Simulation summary

Crystal; Symmetry; System; experiment; Functional; Remark; Result
MoAl5; P6322; -; a = 4.912, c = 8.86 Å (diffraction); DFT (r2SCAN); -; "a 4.869 angstrom; cell parameter along the c axis 8.825 angstrom"
sanmartinite (zinc tungstate); -; -; -; DFT (PBE); -; calculated minimum direct band gap 2.888 eV
Cs2PdI2F4; C2/m; (100) facet, 17.7 Å thin film; -; DFT (PBE); -; calculated bandgap 1.10 eV
rocksalt cesium iodide; -; (001) facet, 11.4 Å thin film; CsI (Pm-3m): ionisation energy = 6.4 eV (photoemission threshold); DFT (r2SCAN); -; ionization energy 5.69 eV
tetragonal thallium monosulfide; I4/mcm; -; volume = 25.76 Å³/atom (diffraction); PET-OMat-S (machine-learned potential); -; mean atomic volume 27.7 Å^3/atom
face-centered cubic nickel; -; (111) facet, 4.0 Å thin film; -; DFT (PBE); -; magnetization M 0.71 Bohr magnetons per atom
TiSTe; P3m1; ultrathin sheet, 2-layer-thick film; -; DFT-LDA; doubtful; workfunction 4.92 eV
CuAu-ordered InGaP2; P-4m2; S substituting for P, 1 in 16; undoped Ga0.5In0.5P (alloy, F-43m): band gap = 1.9 eV (298 K, direct, random alloy (disordered Ga/In)); PBE+D3; -; "calculated widest band gap in the vicinity of the Fermi level 0.853 eV; calculated E_LUMO − E_HOMO 0.000 eV"
Mg2Sc2AlGaO8; Pm; -; -; DFT (PBEsol); doubtful; directionally averaged hole effective mass (harmonic mean) 2.215 m_0
WV6N7; R-3; neutral vacant N site (next to 6 V), 28-atom supercell, referenced to the pure elements; -; DFT (PBEsol); -; energy of formation 1.31 eV
Cr2TaNbO8; Imm2; -; -; HSE03; doubtful: it includes the strain energy of another functional's geometry; excess enthalpy over a mechanical mixture of I41md CrTaO4 and I41md CrNbO4 0.213 meV/atom
TaSSe; P21/m; ultrathin sheet, 3-layer-thick film; -; r2SCAN+D3(BJ); -; workfunction 4.98 eV
cadmium chloride (CdCl2); R-3m; -; volume = 24.94 Å³/atom (diffraction); DFT-LDA; -; mean atomic volume 23.1 Å^3/atom
CoPt2Ni3; C2/m; -; -; EAM (force field); -; bulk modulus K 199 GPa
SnGeSSe3; P3m1; Bi at the Se position (site 3 of 3), substitution level 1/12; -; r2SCAN+rVV10; doubtful: it includes the strain energy of another functional's geometry; substitution energy E_sub 0.47 eV
chalcopyrite zinc germanium arsenide; -; -; formation enthalpy = -73.2 kJ/mol; DFT (PBE); -; formation energy from the elements -0.17 eV per atom